- tetragonal GdAgSe₂ (I4₁md), at 1.5 GPa: HSE06 highest spin magnetic moment among all atomic sites 6.862 μB
- monoclinic Sr₃Zn₄Si₂ (C2/m), +0.75% biaxial strain in the (001) plane: LDA volume 22.7 Å³/atom
- zircon-type ScPO4 (I41/amd), +0.8% uniaxial strain along [100]: HSE06 calculated minimum direct band gap 6.952 eV
- MnPbF6 (P-1), on the lattice of MnSnF6: HSE06 calculated bandgap 4.12 eV
- monoclinic Pb₄SnSTe₂Se₂ (C2/m): SevenNet-0 (machine-learned potential) volume 31.2 Å³/atom
- rhombohedral Zr₃O (R3̄c), +3% biaxial strain in the (11-20) plane: r²SCAN volume 18.4 Å³/atom; vs experimental value: unstrained Zr3O (R-3c): volume 17.83 Å³/atom (diffraction)
- orthorhombic V₃C (Cmcm): r²SCAN N(E) within ~0.2 eV of EF 0.487 states/eV per atom
- rhombohedral SrVSb₂ (R3̄m), on the lattice of SrZrSb2: revTPSS N(E) within ~0.2 eV of EF 1.069 states/eV per atom, average Fermi velocity 2.283 10⁵ m/s, spin polarization P close to the Fermi level 67.94 %, highest spin magnetic moment among all atomic sites 1.836 μB
- WSi (P213): PBEsol volume 14.3 Å³/atom
- trigonal B₆P₃AsSb₂ (P3m1): WC (remark: doubtful: it includes the strain energy of another functional's geometry) formation energy 0.02 eV atom⁻¹
- PdSe (P63/mmc): HSEsol volume 17.6 Å³/atom; vs experimental value: PdSe (P42/mbc): volume 19.50 Å³/atom (153 K, diffraction)
- tetragonal LuNiC₂ (P4/nmm): HSE06 N(E) within ~0.2 eV of EF 0.291 states/eV per atom
- cubic Zn₄As (Pm3̄m): HSE06 N(E) within ~0.2 eV of EF 0.262 states/eV per atom
- Magnéli phase V₉O₁₇, +1.5% biaxial strain in the (001) plane, other dimensions held: HSE06 (remark: doubtful: the cells may differ in a second way, such as a distortion that only some of them made, so their differences needn't come from the stated change) highest spin magnetic moment among all atomic sites 1.444 μB
- tetragonal Mn₂Fe₃Ni₂ (I4mm), -1% biaxial strain in the (110) plane: PBEsol (remark: doubtful) mean in-plane normal stress in the tension-positive convention -2.978 GPa
- rhombohedral GeSb₂Te₄ (GST124) (R3m), +2.4% uniaxial strain along [11-20]: rev-vdW-DF2 calculated bandgap 0.17 eV
- VNb5Sn2 (P-4m2): PBEsol volume 17.6 Å³/atom
- triclinic HfZr₂S₅Te (P1): LC-ωPBE calculated minimum direct band gap 6.488 eV
- C22H25Br2NO2S2Ge (P-1): rVV10 lowest zone-center optical phonon frequency (negative if imaginary) 24.04 cm^-1
- rhombohedral Rb₄BeAsP (R3m), on the lattice of Cs4BeAsP: rSCAN electron effective mass m* 0.29 m₀
- cubic Cs₃SO₄H (P4̄3m), -1% uniaxial strain along [111]: PBEsol volume 23.0 Å³/atom
- hexagonal TiPdNiAl (P6̄m2): EAM (force field) volume 16.2 Å³/atom
- tetragonal Ni₃Au₄ (I4/mmm): EAM (force field) incompressibility 147 GPa
- C3H3P7S3 (P-1): rVV10 (remark: without LO-TO splitting) top zone-centre optical mode 3023 cm^-1
- rhombohedral Sc₂InSe (R3m), on the lattice of Sc2InS: PBEsol N(E) within ~0.2 eV of EF 0.597 states/eV per atom, average Fermi velocity 3.648 10⁵ m/s
- MnP-type vanadium monosulfide, +1.6% uniaxial strain along [100]: SevenNet-l3i5 (machine-learned potential) volume 13.7 Å³/atom; vs experimental value: unstrained VS (Pnma): volume 14.11 Å³/atom (diffraction)
- hexagonal CaAuBi (P6₃mc): LDA N(E) within ~0.2 eV of EF 0.194 states/eV per atom
- tetragonal Pd₃Ni₃GeSi₅ (P4mm), -1.2% uniaxial strain along [110]: HSE06 volume 12.9 Å³/atom
- In2O (P-3m1): LDA calculated bandgap 0.00 eV
- LiNbIrAl (P-42m), +1.6% biaxial strain in the (100) plane: r²SCAN N(E) within ~0.4 eV of EF 0.211 states/eV per atom, strain energy per atom 5.715 meV per atom, mean in-plane normal stress in the tension-positive convention 3.828 GPa
- orthorhombic TaFe₂B (Cmcm): PBEsol incompressibility 268 GPa
- monoclinic Cd₃Y₄Fe₂ (P2/m), on the lattice of Mg3Y4Fe2: HSE06 N(E) within ~0.2 eV of EF 0.623 states/eV per atom, spin polarization P close to the Fermi level -13.56 %, highest spin magnetic moment among all atomic sites 3.050 μB